Calculated properties

1. rocksaline MgMoN2, at 6 GPa: DFT-HSE06 calculated smallest direct gap 2.401 eV
2. MgCd3S3Se (P3m1): SCAN0 calculated smallest direct gap 2.900 eV
3. CuAgB2S4 (I-4), +2.4% biaxial (100) strain at constant perpendicular cell length: DFT-r2SCAN calculated smallest direct gap 2.348 eV
4. RuAsP (Pmn21), (001) in-plane biaxial strain of +3%: TPSS calculated smallest direct gap 0.814 eV
5. K2MgH3F (Immm): DD-PBE0 calculated smallest direct gap 6.744 eV
6. M'-LuTaO4 (P2/c): LDA (VWN) calculated smallest direct gap 4.360 eV
7. YGaCO (P63mc): MS-B86bl calculated smallest direct gap 2.638 eV
8. AlInSi2S6 (Cm), +2.4% uniaxial strain along [100], other dimensions held: r2SCAN+D3(BJ) calculated smallest direct gap 1.971 eV
9. Ga4Al4TeSe7 (P3m1), +2% uniaxial strain along [11-20]: DD-RSH-CAM+SOC calculated smallest direct gap 1.826 eV
10. magnesium germanium nitride (R3m): DFT-HSE06 calculated smallest direct gap 1.467 eV; vs measured: MgGeN2 (Pna21): band gap 4.28 eV (film, optical transmittance)
11. Na6H4IBr (C2/m): DFT-HSE06 calculated smallest direct gap 3.670 eV, hole mass (harmonic mean over directions) 0.671 m_e, shear modulus (Hill average) 8.31 GPa, Young's modulus (Hill average) 21.63 GPa, Poisson's ratio (Hill average) 0.302, longitudinal speed of sound in a polycrystal 3.488 km/s
12. Na2SiSeO6 (R3): ωB97X calculated smallest direct gap 10.29 eV
13. Al3As2Sb (I-4m2): DD-PBE0 calculated smallest direct gap 1.657 eV
14. Ga5PAsSb3 (R3m): HSE12+SOC (remark: doubtful: the gap is so narrow that the bands may be crossed or inverted) calculated smallest direct gap 0.074 eV
15. Cu2CdSnS2Se2 (C2), +1.5% biaxial (001) strain at constant perpendicular cell length: M06-2X calculated smallest direct gap 3.576 eV
16. sulphur (Cmcm), at 4 GPa: HSE06+D3 calculated smallest direct gap 1.588 eV